{"formula": "SnBi2S2Te2", "sg": "I-4m2", "xc": "AM05", "ΔH_f [eV per atom]": -0.15}
{"formula": "ordered W0.5Mo0.5Te2", "case": "isolated sheet", "xc": "PBEsol", "remark": "doubtful: it includes the strain energy of another functional's geometry", "ΔH_f [eV per atom]": -0.12}
{"formula": "HfW2NbO8", "sg": "P2/m", "xc": "PBEsol", "ΔH_f [eV per atom]": -2.44}
{"formula": "ordered Si0.5Ge0.25Sn0.25", "sg": "R3m", "xc": "SevenNet-l3i5 (machine-learned potential)", "ΔH_f [eV per atom]": 0.08}
{"formula": "La2AgCuAs4", "sg": "P-4m2", "xc": "MACE-MPA-0 (machine-learned potential)", "ΔH_f [eV per atom]": -0.83}
{"formula": "ordered PtGe0.25Si0.75", "sg": "Cm", "xc": "PET-OMat-S (machine-learned potential)", "ΔH_f [eV per atom]": -0.61}
{"formula": "Cu2Ga2Se3Te", "sg": "R3m", "xc": "optB88-vdW", "remark": "doubtful: it includes the strain energy of another functional's geometry", "ΔH_f [eV per atom]": -0.11}
{"formula": "MgZn2O3", "sg": "P-3m1", "xc": "PBEsol", "ΔH_f [eV per atom]": -1.86}
{"formula": "PbCdTe2", "sg": "P3m1", "xc": "rSCAN", "ΔH_f [eV per atom]": -0.40}
{"formula": "rock-salt NaBr", "xc": "PET-MAD-S 1.6 (machine-learned potential)", "ΔH_f [eV per atom]": -1.90, "experiment": "formation enthalpy -361 kJ/mol (compiled standard enthalpy)"}
{"formula": "PtIr3Sn4", "sg": "R3", "xc": "r2SCAN", "remark": "doubtful: it includes the strain energy of another functional's geometry", "ΔH_f [eV per atom]": -0.12}
{"formula": "Ag7Mg", "sg": "P-6m2", "xc": "PET-OMat-S (machine-learned potential)", "ΔH_f [eV per atom]": -0.09}
{"formula": "ordered WSnS1.5Se2.5", "sg": "P3m1", "xc": "SCAN", "remark": "doubtful: it includes the strain energy of another functional's geometry", "ΔH_f [eV per atom]": -0.23}
{"formula": "Gd12Mn6Sn", "sg": "Im-3", "xc": "PBE+U", "ΔH_f [eV per atom]": 0.04}
{"formula": "RhNiAl2", "sg": "C2/m", "xc": "PET-OMat-S (machine-learned potential)", "ΔH_f [eV per atom]": -0.57}
{"formula": "double perovskite Cs2AgInBr6", "sg": "Fm-3m", "xc": "PBE", "ΔH_f [eV per atom]": -1.25}
{"formula": "HfNb3S8", "sg": "I-42m", "xc": "r2SCAN", "remark": "doubtful: it includes the strain energy of another functional's geometry", "ΔH_f [eV per atom]": -0.95}
{"formula": "Ag3CuIn4", "sg": "Pmm2", "xc": "r2SCAN", "ΔH_f [eV per atom]": 0.05}
{"formula": "L12 Fe3Ge", "xc": "r2SCAN", "remark": "doubtful: it includes the strain energy of another functional's geometry", "ΔH_f [eV per atom]": -0.06}
{"formula": "ordered Hf0.25Zr0.75N", "sg": "C2/m", "xc": "LDA", "remark": "doubtful: it includes the strain energy of another functional's geometry", "ΔH_f [eV per atom]": -2.18}
{"formula": "SnGeTe2", "sg": "R-3m", "xc": "PBE", "ΔH_f [eV per atom]": -0.17}
{"formula": "KLaRu2Se6", "sg": "P4/mmm", "xc": "SevenNet-l3i5 (machine-learned potential)", "ΔH_f [eV per atom]": -0.66}
{"formula": "ordered Sn0.5Ge0.5S0.5Se1.5", "sg": "P3m1", "xc": "PBE+D3(BJ)", "ΔH_f [eV per atom]": -0.26}
{"formula": "GaIn2AsSb2", "sg": "Imm2", "xc": "PET-OMat-S (machine-learned potential)", "ΔH_f [eV per atom]": -0.14}
{"formula": "CsHoCoSe3", "sg": "Cmcm", "xc": "PBE", "ΔH_f [eV per atom]": -1.43}
{"formula": "Sn2CO6", "sg": "C222", "xc": "PBE", "ΔH_f [eV per atom]": -1.06}
{"formula": "Ba2ZrRuO6", "sg": "P4/mmm", "xc": "SevenNet-l3i5 (machine-learned potential)", "ΔH_f [eV per atom]": -2.46}
{"formula": "Au3Sb", "sg": "Pmmn", "xc": "PET-OMat-S (machine-learned potential)", "remark": "doubtful: it relaxed to a cell whose proportions differ from the given one's by over 8%", "ΔH_f [eV per atom]": 0.02}
{"formula": "Pb4S2SeTe", "sg": "Pm", "xc": "rev-vdW-DF2", "ΔH_f [eV per atom]": -0.53}
{"formula": "Ti4HCl", "sg": "P2/m", "xc": "PET-OMat-S (machine-learned potential)", "ΔH_f [eV per atom]": -0.30}
{"formula": "PdNiGe2", "sg": "P2_1/m", "xc": "LDA", "remark": "doubtful: it includes the strain energy of another functional's geometry", "ΔH_f [eV per atom]": -0.44}
{"formula": "GaVSn2", "sg": "R3m", "xc": "rev-vdW-DF2", "ΔH_f [eV per atom]": 0.24}